DFT results

Co4Cu3Al7 (P3m1), +1.6% uniaxial strain along [11-20] by DFT-PBEsol -> magnetization M 0.2 μB per atom
K2S2O4ClF (Pm) by DFT-PBEsol -> length of lattice vector a 4.956 Å, b lattice parameter 5.558 Å, unit-cell parameter c 7.653 Å, density 2.143 g/cm³, avg. NN distance rNN 1.895 Å, β angle of the conventional unit cell 106.6 °
NbMo3S7Se (P3m1), +0.5% biaxial strain in the (0001) plane by rev-vdW-DF2 (remark: doubtful) -> density of electronic states g(E) within roughly 0.4 eV on either side of the Fermi level 0.190 states/eV per atom
W6GaAl (Pm-3), [110] axis strained uniaxially by +1.2% by DFT-PBEsol -> average volume per atom 15 A^3/atom
Ir3VO6 (R3) by DFT (LDA) (remark: doubtful: the gap is so narrow that the bands may be crossed or inverted) -> computed band-gap energy 0.1 eV
NbV2MoS6 (R3), biaxially strained by +1.5% in the (0001) plane by DFT-PBEsol -> length of lattice vector a 5.739 Å, unit-cell parameter c 17.11 Å, density 4.931 g/cm³, avg. NN distance rNN 2.364 Å, shortest Nb–X distance (X in the first shell) 2.416 Å, maximum distance from Nb to its first-shell neighbors 2.476 Å
PbVO3 (P4mm), no spin by DFT (LDA) (remark: doubtful: it includes the strain energy of another functional's geometry) -> ΔE with respect to the FM-initialized state -296.7 meV per V atom
Pb2ZrTiO6 (P4/mmm) by MACE-MPA-0 (machine-learned potential) (remark: without LO-TO splitting) -> maximum zone-center phonon frequency (no LO-TO splitting) 716 1/cm
ZrSn3S8, sheet by HSE06@PBE -> E_vac − E_CBM 5.5 eV
GaAgTe2 (P-421m) by DFT (LDA) -> average volume per atom 25 A^3/atom; vs measured: GaAgTe2 (I-42d): volume = 29.51 Å³/atom (diffraction)
Cr2F3Cl3, sheet, +2.4% uniaxial strain in its plane, at right angles to a shortest lattice vector, other dimensions held by DFT-PBEsol (remark: doubtful) -> E_vac − E_CBM 4.9 eV
Pb2ZrNbO6 (Pmm2) by DFT-r2SCAN -> density of electronic states g(E) within roughly 0.2 eV on either side of the Fermi level 0.263 states/eV per atom
HfSnSe4 (P-4m2), at 2 GPa by rSCAN -> density of electronic states g(E) within roughly 0.2 eV on either side of the Fermi level 0.143 states/eV per atom
Hf2SSe2Te (P3m1), keeping the Mo2SSe2Te lattice by DFT (LDA) -> density of electronic states g(E) within roughly 0.2 eV on either side of the Fermi level 0.623 states/eV per atom
In2PAs (P-4m2), biaxially strained by -1% in the (110) plane by DFT-PBE -> average volume per atom 28 A^3/atom
ThAl2 (P6/mmm), +2.4% uniaxial strain along [0001], other dimensions held by DFT-r2SCAN -> avg. NN distance rNN 2.803 Å, shortest Al–X distance (X in the first shell) 2.542 Å, maximum distance from Al to its first-shell neighbors 2.542 Å
InSe (P63mc) by DFT (LDA) (remark: doubtful: it includes the strain energy of another functional's geometry) -> relative total energy (I4/mcm phase taken as zero) 135.8 meV atom⁻¹
Ba2BiTaO6 (R-3), [1-100] axis strained uniaxially by +2% by MACE-MPA-0 (machine-learned potential) (remark: doubtful: the cells may differ in a second way, such as a distortion that only some of them made, so their differences needn't come from the stated change) -> average volume per atom 16 A^3/atom
SrCd2Si2 (P-3m1) by DFT-PBEsol -> computed band-gap energy 0.0 eV
HfZr2O6 (Immm), at 7.5 GPa by DFT (LDA) -> length of lattice vector a 3.518 Å, b lattice parameter 4.975 Å, unit-cell parameter c 10.55 Å, density 8.218 g/cm³, avg. NN distance rNN 2.146 Å, shortest Hf–X distance (X in the first shell) 2.142 Å
B2 LaMg, biaxially strained by +1% in the (110) plane by DFT-PBE -> density 4.280 g/cm³, avg. NN distance rNN 3.435 Å, shortest Mg–X distance (X in the first shell) 3.435 Å, maximum distance from Mg to its first-shell neighbors 3.468 Å, strain component in the direction normal to (110) -0.443 %
SnSiGe2 (R3m) by DFT-PBE -> average volume per atom 26 A^3/atom
HgPbO3 (R32), biaxially strained by -1% in the (0001) plane by DFT-r2SCAN (remark: doubtful) -> density of electronic states g(E) within roughly 0.2 eV on either side of the Fermi level 0.094 states/eV per atom
fluorite CaF2, biaxially strained by -1% in the (001) plane by DFT-PBEsol -> average volume per atom 13 A^3/atom; vs measured: unstrained CaF2 (Fm-3m): volume = 13.59 Å³/atom (diffraction)
L12 LaPb3 (Pm-3m) by DFT-PBE -> density of electronic states g(E) within roughly 0.2 eV on either side of the Fermi level 0.697 states/eV per atom, G_VRH 19.36 GPa, E_Hill 51.08 GPa, elastic stiffness constant C11 64.04 GPa, elastic stiffness constant C12 38.61 GPa, elastic stiffness constant C44 25.66 GPa
Y3Sc4N7 (Cm), (001) biaxial strain, ε∥ = -3%, ε⊥ = 0 by DFT-r2SCAN -> strain energy 37.59 meV atom⁻¹, ⟨σ∥⟩ (tension positive) -16.25 GPa
ZrTa2C3 (C2/c) by DFT-PBE -> ΔEf -0.8 eV atom⁻¹
ZnGeN2 (R3m) by B3LYP -> computed minimum direct band gap 0.991 eV; vs measured: ZnGeN2 (Pna21): band gap = 3.4 eV (photoluminescence)
Hf2ZrNbO8 (P-4m2), biaxially strained by -0.5% in the (110) plane by PET-OMAD-S (machine-learned potential) -> strain energy 0.712 meV atom⁻¹, ⟨σ∥⟩ (tension positive) -2.142 GPa
La2FeScO6 (P4/mmm), at 20 GPa by DFT-HSE06 -> computed band-gap energy 0.0 eV
IrSn2 (Fm-3m) by DFT-PBEsol -> computed band-gap energy 0.0 eV; vs measured: band gap = 0 eV (a metal, no gap)
Sc2RuN2O2 (P-6m2) by DFT-PBEsol -> density 5.153 g/cm³, avg. NN distance rNN 2.067 Å, length of lattice vector a 3.182 Å, unit-cell parameter c 9.226 Å, average Ru-site bond length (3 nearest neighbors) 1.837 Å